According to rSCAN, monoclinic Ge₅S₂Te₃(010) surface [No. 8] (d_slab = 8.0 Å) has an ionization energy of 5.0 eV.

According to PBE+D3(BJ), a neutral Al vacancy (4-fold site) in a sheet of H2Al2SO3 (32-atom cell) has an ionization energy of 5.7 eV.

As measured, SiO2 (amorphous) has an ionisation energy of 9.4 eV. According to DFT (PBE), tetragonal silica(110) surface [No. 82] (d_slab = 6.3 Å) has an ionization energy of 8.1 eV.

At the PBE+D3(BJ) level, a nanosheet of monoclinic SO₆I₂ [No. 15] (1L nanosheet) shows an ionization energy of 7.4 eV.

As measured, Ge2SSe (alloy, Pnma) has an ionisation energy of 5.6 eV (XPS). According to HSE06@PBE, a nanosheet of monoclinic Ge₂SSe [No. 11] (layer count 2) has an ionization energy of 4.9 eV.

At the BLYP level, trigonal In₂AsP(112̄0) surface [No. 156] (d_slab = 8.4 Å) shows an ionization energy of 5.0 eV.

According to HSE06@PBE, orthorhombic GaAl₂P₃(010) surface [No. 44] (d_slab = 17.4 Å) has an ionization energy of 6.0 eV.

At the AM05 level, trigonal In₆As₃SbP₂(101̄0) surface [No. 157] (d_slab = 19.3 Å) shows an ionization energy of 4.7 eV.

At the r2SCAN+D3(BJ) level, orthorhombic MgZn₂Te₃(100) surface [No. 44] (d_slab = 10.9 Å) shows an ionization energy of 5.6 eV.

At the rev-vdW-DF2 level, a sheet of BiSb3Se6 [Cm] (1 layer) shows an ionization energy of 5.7 eV.

At the DFT (r2SCAN) level, trigonal GaAlNP(112̄0) surface [No. 156] (d_slab = 6.9 Å) shows an ionization energy of 5.5 eV.

According to HSEsol, a nanosheet of trigonal Si₃H [No. 164] (layer count 2) has an ionization energy of 5.0 eV.

At the optB88-vdW level, the (001) surface of Y2O3 [P-421c] (5.9 Å film) shows an ionization energy of 4.1 eV.

According to optB88-vdW, a nanosheet of trigonal ScInSe₃ [No. 156] (1L nanosheet) (remark: doubtful) has an ionization energy of 5.0 eV.

According to rev-vdW-DF2, a nanosheet of r-boron nitride (layer count 2) (remark: doubtful) has an ionization energy of 5.9 eV.

In experiments on ZnS (phase not stated), the ionisation energy is 7.5 eV (photothreshold). At the DFT (PBE) level, hexagonal zinc sulphide(101̄0) surface (d_slab = 9.8 Å) shows an ionization energy of 6.0 eV.

At the DFT (r2SCAN) level, trigonal HfOTe(112̄0) surface [No. 156] (d_slab = 8.8 Å) shows an ionization energy of 5.8 eV.

At the WC level, trigonal lithium hexafluorohafnate(112̄0) surface [No. 162] (d_slab = 10.1 Å) shows an ionization energy of 7.4 eV.

According to DFT (PBEsol), tetragonal silver indium selenide(110) surface (d_slab = 8.6 Å) has an ionization energy of 5.6 eV.

According to DFT (PBE), a (101̄0)-cut slab of cadmium selenide (approximately 15 Å thick, with Te on the outermost Se sites) has an ionization energy of 5.1 eV.

At the MS2 level, a sheet of GeS shows an ionization energy of 5.4 eV.

At the r2SCAN+D4 level, a sheet of In2TeSe [R3m] (1 layer) (remark: doubtful) shows an ionization energy of 5.6 eV.

At the HSE06@PBE level, tetragonal Ga₂AlP₂As(100) surface [No. 119] (d_slab = 7.8 Å) shows an ionization energy of 5.7 eV.

According to DFT (r2SCAN), orthorhombic Ga₂AsCl(100) surface [No. 31] (d_slab = 4.0 Å) has an ionization energy of 5.5 eV.